MACE-MPA-0 (machine-learned potential) gives Br6CsGeSb (No. 149) a lowest zone-center optical phonon frequency (negative if imaginary) of -37.62 cm^-1.
LAK predicts that AlMg2Pd2 (No. 71) (uniaxial strain ∥ [001]: +1.5%) has a D(E) averaged from about 0.2 eV below to about 0.2 eV above E_F of 0.362 states/eV per atom.
r²SCAN predicts that Bi2GeO5 (Cmc21) (+1.5% biaxial strain in the (100) plane) has a lowest zone-center optical phonon frequency (negative if imaginary) of 60.09 cm^-1, an average electronic part of the relative permittivity of 4.782 and an orientationally averaged refractive index in the long-wavelength limit of 2.187.
SevenNet-l3i5 (machine-learned potential) predicts that AlLuNb2O8 (No. 8) has a compression modulus of 150 GPa.
PET-OMat-S (machine-learned potential) gives AlCaMg (No. 129) (pressurized to 2 GPa) a volume of 25.0 A^3/atom.
PBEsol gives Br6Li2PTl (No. 148) a C13 of 8.52 GPa, a C33 of 22.86 GPa, a C44 of 7.19 GPa, a VRH Poisson's ratio of 0.263, a polycrystalline longitudinal sound velocity of 2.610 km s⁻¹ and a speed of sound (shear waves, polycrystal) of 1.481 km s⁻¹.
HSE06 predicts that cadmium(II) oxide (No. 87) has a volume of 19.3 A^3/atom. In the lab, CdO (Fm-3m) shows a volume of 12.95 Å³/atom (diffraction).
HSE12s predicts that Sc4ZnZr (No. 123) has a calculated E_gap of 0.00 eV.
r²SCAN predicts that ordered Ta0.5Nb0.5PO5 (No. 38) has a calculated E_gap of 3.34 eV.
PET-OMat-S (machine-learned potential) gives Mg4MnSe2Te3 (No. 44) (remark: not the ground state) a lowest zone-center optical phonon frequency (negative if imaginary) of 37.07 cm^-1.
r²SCAN gives Ag2Al3Cu2Pt (No. 35) (at the lattice parameters of Ir2PtCu2Al3) a D(E) averaged from about 0.2 eV below to about 0.2 eV above E_F of 0.261 states/eV per atom.
PBEsol predicts that InN3ScY (No. 107) (remark: doubtful) has an average electronic part of the relative permittivity of 10.70 and an orientationally averaged refractive index in the long-wavelength limit of 3.271.
LDA predicts that SrPtNi (Imma) (remark: doubtful: it includes the strain energy of another functional's geometry) has an enthalpy of formation of -0.50 eV/atom.
LDA gives Ba2O4PbSr (No. 65) a highest Γ-point phonon frequency of the simulation cell of 434.4 cm^-1.
r²SCAN gives Ca2Mg3Pd (R-3m) a volume of 24.6 A^3/atom.
LDA predicts that CsTe2V (No. 15) has a D(E) averaged from about 0.4 eV below to about 0.4 eV above E_F of 0.876 states/eV per atom, a spin polarization near the Fermi level of 28.36 % and a highest spin magnetic moment among all atomic sites of 1.421 μB.
HSE06 predicts that InNi3Sn2 (No. 191) has a lowest zone-center optical phonon frequency (negative if imaginary) of 82.78 cm^-1.
DD-RSH-CAM gives thortveitite-type indium digermanate (No. 12) (applied [100]–[010] shear of +2.4%) a calculated minimum direct band gap of 5.649 eV. Experiment gives unstrained In2Ge2O7 (C2/m) a band gap of 4.43 eV.
vdW-DF2 gives ordered Mg0.25Cd0.25Zn0.5O (No. 25) a CBM effective mass of 0.17 mₑ.
r²SCAN predicts that trilithium niobate (No. 139) (pressurized to 3 GPa) has a volume of 8.7 A^3/atom. Experiment gives Li3NbO4 (C2/m) at ambient pressure a volume of 9.48 Å³/atom (300 K, diffraction).
HSE06 predicts that ordered NaInSe1.5Te0.5 (No. 5) has a calculated E_gap of 2.27 eV.
r²SCAN predicts that BaCaZn (I4mm) has an electrical resistivity at 300 K of 52.0 micro-ohm cm.
HSE06 predicts that AlGa2PBi2 (I-4m2) has a calculated E_gap of 0.00 eV.
rev-vdW-DF2 predicts that ordered Sc0.5Ga0.5N (No. 26) has a calculated minimum direct band gap of 2.550 eV.